| Crystal | Space group | Case | measured | Functional | Remark | Result |
|---|---|---|---|---|---|---|
| SrVF6 | R-3m | +2% biaxial strain in the (11-20) plane, other dimensions held | - | revTPSS | - | net magnetic moment 0.12 μB per atom |
| SnPb5S2Se4 | C2/m | - | - | r²SCAN | doubtful | mean electron effective mass 0.15 electron masses |
| Ir2PtCu2Al3 | Cmm2, orthorhombic | - | - | PET-MAD-S 1.6 (machine-learned potential) | - | shear modulus (Hill average) 62.91 GPa; Young's modulus (Hill average) 169.9 GPa; Poisson's ratio (Hill average) 0.350; longitudinal speed of sound in a polycrystal 4.772 km/s; transverse speed of sound in a polycrystal 2.289 km/s; elastic Debye temperature 320.9 K |
| MgCuZnCdSe4 | I-4 | at 2 GPa | - | PBEsol | - | lowest optical phonon at the zone centre (negative if imaginary) 52.49 cm⁻¹ |
| AgBiF4 | I41/amd | - | - | HSE06 | - | computed band gap 4.92 eV |
| Ba4AgZn | P4/mmm | - | - | optPBE-vdW | - | volume 43.3 Å³ per atom |
| ordered Ga0.75Al0.25As0.75Sb0.25 | R3m, rhombohedral | - | - | evGW0@r2SCAN | - | computed band gap 1.11 eV |
| ordered CaMgSn0.25Ge0.75 | I4mm, tetragonal | - | - | SCAN+rVV10 | doubtful: the gap is so narrow that the bands may be inverted | hole mass (harmonic mean over directions) 0.203 m_e |
| Hf2TaSe3Te3 | P3m1, trigonal | - | - | TM | - | computed band gap 0.00 eV |
| HfTiSn | I4mm | - | - | r²SCAN | - | resistivity from phonons at 300 K (in the basal plane) 82.01 μΩ cm; resistivity from phonons at 300 K (along c) 42.19 μΩ cm; electron-phonon coupling constant λ 0.333; electrons' mean free path at 300 K 6.459 nm |
| Al3BN2P2 | P-4m2 | - | - | optB88-vdW | - | volume 13.3 Å³ per atom |
| BaTiF6 | Cmme, orthorhombic | - | - | HSE06 | doubtful: two programs disagree under PBEsol | lowest optical phonon at the zone centre (negative if imaginary) -169.2 cm⁻¹ |
| Mg2SeI2 | P-3m1 | - | - | TM | - | computed band gap 2.66 eV |
| quaternary Heusler MnCoNiSn | F-43m | +0.5% biaxial strain in the (001) plane | unstrained MnCoNiSn (F-43m): saturation moment per atom = 1.2 μB (5 K, magnetisation isotherm to 50 kOe) | r²SCAN | - | net magnetic moment 1.49 μB per atom |
| TaMo3 | Immm, orthorhombic | - | - | LDA | - | computed band gap 0.00 eV |
| MgZn5O6 | P-3m1, trigonal | +1% uniaxial strain along [0001] | - | PBEsol | doubtful | static dielectric constant 23.7 |
| ordered SrHgP0.5As0.5 | P-6m2, hexagonal | - | - | r²SCAN | without LO-TO splitting | highest zone-center phonon frequency 146 cm⁻¹ |
| AgCoSe2 | C2/m, monoclinic | - | - | HSE06 | - | volume 20.1 Å³ per atom |
| Ti2WNi | P4/mmm, tetragonal | - | - | PBEsol | without LO-TO splitting | highest zone-center phonon frequency 306 cm⁻¹ |
| SnSeS | P2/m, monoclinic | - | SnSeS (alloy, P-3m1): band gap = 1.59 eV (nanostructure, diffuse reflectance) | HSE06 | - | computed band gap 1.24 eV |
| CuSbTe | C2/c | on the lattice of AuSbTe | - | r²SCAN | doubtful: two programs disagree under PBEsol | mean distance from the Cu site to its 6 nearest neighbours 2.900 Å |
| A15 Nb3Ir | - | +0.5% biaxial strain in the (001) plane | unstrained Nb3Ir (Pm-3n): volume = 16.92 Å³/atom (diffraction) | r²SCAN | - | volume 17.2 Å³ per atom |
| InAl5As3Sb3 | P3m1, trigonal | -1% biaxial strain in the (11-20) plane | - | HSE06 | - | computed band gap 1.05 eV |
| ordered Ge0.5Si0.5C | P-6m2, hexagonal | +1% uniaxial strain along [11-20] | - | r2SCAN+D3(BJ) | - | computed band gap 1.75 eV |
| LaSi2Al2 | I4/mmm, tetragonal | - | - | PBEsol | - | bulk modulus 87 GPa |
| NbMoPd | P4/nmm | -2% biaxial strain in the (001) plane | - | r²SCAN | - | lattice constant a 3.175 Å; lattice constant c 9.481 Å; density 10.26 g/cm³; mean distance to the nearest neighbour 2.683 Å; shortest distance from Pd to its first shell of neighbours 2.674 Å; longest distance from Pd to its first shell of neighbours 3.175 Å |
| CsHSe | P21/m, monoclinic | - | - | r²SCAN | - | volume 34.3 Å³ per atom |
| ordered SnMnS1.5Te0.5 | Pm, monoclinic | - | - | MACE-MPA-0 (machine-learned potential) | - | shear modulus (Hill average) 9.07 GPa; Young's modulus (Hill average) 24.62 GPa; Poisson's ratio (Hill average) 0.357; longitudinal speed of sound in a polycrystal 3.048 km/s; transverse speed of sound in a polycrystal 1.438 km/s; elastic Debye temperature 160.6 K |
| PtPdCoNi | Imma | - | - | HSE06 | - | density of states within about 0.4 eV of the Fermi level 0.306 states/eV per atom; spin polarisation near the Fermi level -41.62 %; highest zone-centre vibration of the computed cell 241.5 cm⁻¹; largest spin moment on one atom 2.505 μB |
| ZnMoPt6 | P4/mmm, tetragonal | - | - | PET-OMAD-S (machine-learned potential) | - | elastic constant C44 114.8 GPa; Poisson's ratio (Hill average) 0.331; longitudinal speed of sound in a polycrystal 4.497 km/s; transverse speed of sound in a polycrystal 2.261 km/s; elastic Debye temperature 308.0 K |
| fluorite-type CrO2 | Fm-3m | - | CrO2 (P42/mnm): volume = 9.50 Å³/atom (diffraction) | WC | - | volume 8.4 Å³ per atom |
| Ta2PtAg3 | R-3m | - | - | RPA@r2SCAN | - | formation energy 0.45 eV per atom |